delafossite copper scandium oxide [R-3m] by PBE -> average electron effective mass 0.70 mₑ
rosiaite (lead metaantimonate) by LDA -> average electron effective mass 0.40 mₑ
zinc oxide [F-43m] by PBEsol -> average electron effective mass 0.12 mₑ [experiment: ZnO (P63mc): electron mass 0.24 mₑ]
ScAlN2 [P4/mmm] by LDA -> average electron effective mass 0.18 mₑ
scheelite strontium tungstate by LDA -> average electron effective mass 2.92 mₑ
hexagonal La2O2S [P-3m1], +2.4% biaxial strain in the (0001) plane by PBE+D3(BJ) -> average electron effective mass 1.03 mₑ
wurtzite boron phosphide by rSCAN -> average electron effective mass 0.34 mₑ [experiment: BP (zincblende, F-43m): electron mass 0.67 m_e (300 K)]
antifluorite sodium sulfide [Fm-3m] by PBEsol+SOC -> average electron effective mass 0.28 mₑ
vacancy-ordered double perovskite cesium hexachlorostannate [Fm-3m], (001)-plane biaxial strain: -0.5% by LDA -> average electron effective mass 0.54 mₑ
indium phosphide, uniaxial strain ∥ [001]: +1.5% by PBE -> average electron effective mass 0.03 mₑ [experiment: unstrained InP (F-43m): electron mass 0.077 m_e (at Γ)]
rutile tin dioxide, (001)-plane biaxial strain: -0.8% by PBE+rVV10L -> average electron effective mass 0.18 mₑ [experiment: unstrained SnO2 (P42/mnm): electron mass 0.3 m_e (density-of-states)]
Ca4S3O [Pm-3m] by PBE -> average electron effective mass 0.43 mₑ
KMgAs [P4/nmm] by PBE -> average electron effective mass 0.14 mₑ
MgZnO2 [P3m1], +3% uniaxial strain along [0001] by LDA -> average electron effective mass 0.25 mₑ
Nb2Fe2SbAs [P-4m2] by PBEsol -> average electron effective mass 0.29 mₑ
GaScN2 [R3m] by r²SCAN -> average electron effective mass 0.23 mₑ